Within DFT (PBEsol), Ni$_{2}$Al$_{5}$ (#139) is found to have a formation energy of -0.39 eV/atom.

an AuCu$_{3}$(11$\bar{2}$0) slab (#166) (8.1 Å film) was studied in DFT (PBE) (remark: doubtful: it includes the strain energy of another functional's geometry), where its surface energy equals 1.45 J/m2.

a WIrO$_{4}$(010) slab (#65) (13.4 Å film) was studied in r2SCAN meta-GGA, where its work function equals 4.76 eV.

Within DFT-LDA, a 4H-Ge(10$\bar{1}$0) slab (#194) (3.5 Å film, hydrogen-capped) is found to have an ionization potential of 4.82 eV.

A sheet of hexagonal GaTe (P63/mmc) (1 layer) was studied in PBE+D3(BJ), where its mean distance to the nearest neighbour equals 2.565 Å, its height between the outermost atoms equals 5.021 Å and its lattice constant a equals 4.073 Å.

Within EAM (force field), AgPd$_{3}$ (#221) is found to have a volume of 15.2 Å³/atom.

ordered Ge$_{0.2}$Si$_{0.8}$ (#12) was studied in DFT (PBE), where its lattice constant a equals 12.96 Å, its lattice constant b equals 3.915 Å and its lattice constant c equals 9.567 Å.

Within HSEsol, the (010) surface of InSe (Pnnm) (11.1 Å film) is found to have a work function of 4.33 eV. In the lab, InSe (R3m) shows a work function of 4.5 eV ((001) face, XPS secondary-electron cutoff).

S$_\text{Se}$ (3-fold site) in Chevrel-phase Mo$_{6}$InSe$_{8}$ (1 in 16) was studied in WC, where its density of states within about 0.4 eV of the Fermi level equals 0.549 states/eV per atom.

Within r2SCAN meta-GGA, the (110) surface of α-MoSi2 (I4/mmm) (9.0 Å film) is found to have a density of states at the Fermi level of 0.292 states/eV per atom.

Within DFT (PBE), ordered Hf$_{0.25}$Ti$_{0.75}$Si (#6) is found to have a density of states within about 0.4 eV of the Fermi level of 0.377 states/eV per atom.

Within DFT (PBE), neutral V$_\text{Si}$ in ordered Sn$_{0.5}$Si$_{0.5}$O$_{2}$ (#113) (24-atom cell) is found to have a calculated widest gap near the Fermi level of 1.971 eV and a calculated gap between filled and empty levels of 0.000 eV.

Within r2SCAN meta-GGA, a neutral Ti vacancy in FeB-type TiSi (Pnma) (32-atom cell) is found to have a mean outward shift of the defect site's first shell of neighbours of -0.078 Å and a largest shift of a host atom of 0.114 Å.

P$_\text{Te}$ (next to 3 Ge and 3 Sb) in a sheet of GeYSbTe$_{4}$ (1 in 16) was studied in DFT (PBE), where its lattice constant a equals 4.275 Å, its height between the outermost atoms equals 10.81 Å, its mean distance from the doped site to its 6 nearest neighbours equals 2.836 Å and its change in area per atom equals -1.945 %.

Within DFT (PBEsol), neutral O$_\text{i}$ in ZrTaC$_{2}$ (#123) (32-atom cell, from the pure elements) is found to have a formation energy of 1.10 eV.

Within r2SCAN meta-GGA, a half-Heusler ScPdSb(110) slab (11.1 Å film) is found to have a surface energy of 1.33 J/m2.

Pt3SeS5 (R3) was studied in PBE+D3(BJ), where its lattice constant a equals 6.258 Å, its lattice constant c equals 14.06 Å, its density equals 8.614 g/cm³, its mean distance to the nearest neighbour equals 2.410 Å and its mean spacing of the layers equals 4.686 Å.

Within rev-vdW-DF2, an atomically thin sheet of ZrSnS$_{2}$Se$_{2}$ (#10) (2 layers) is found to have a density of states within about 0.2 eV of the Fermi level of 0.194 states/eV per atom.

Within DFT (PBE), CsCl-type LiAg (remark: doubtful: the cell and its end members may not have kept one structure) is found to have an energy of mixing from Li and Ag in the Im-3m structure of -237.4 meV/atom.

Within HSE06@PBE, a Si(111) slab (12.6 Å film, hydrogen-capped) is found to have a calculated band gap of 1.60 eV. As measured, bulk Si (diamond structure, Fd-3m) has a band gap of 1.12 eV.

A neutral Ta vacancy in TaSi2 (Fddd) (36-atom cell) was studied in DFT (PBE), where its mean outward shift of the defect site's first shell of neighbours equals -0.061 Å and its largest shift of a host atom equals 0.223 Å.

Al$_\text{Ga}$ (next to 4 P) in Ga$_{3}$P$_{2}$As (#156) (1 in 12) was studied in DFT (PBEsol), where its lattice constant a equals 3.900 Å, its lattice constant c equals 9.539 Å, its mean distance from the doped site to its 4 nearest neighbours equals 2.376 Å and its change in volume per atom equals 0.185 %.

Neutral V$_\text{Y}$ in hcp Y (36-atom cell, from the pure elements) was studied in SevenNet-0 (machine-learned potential), where its formation energy equals 0.75 eV.

Within DFT (PBE), SrCaTi2O6 (Fm-3m) is found to have a calculated band gap of 1.79 eV.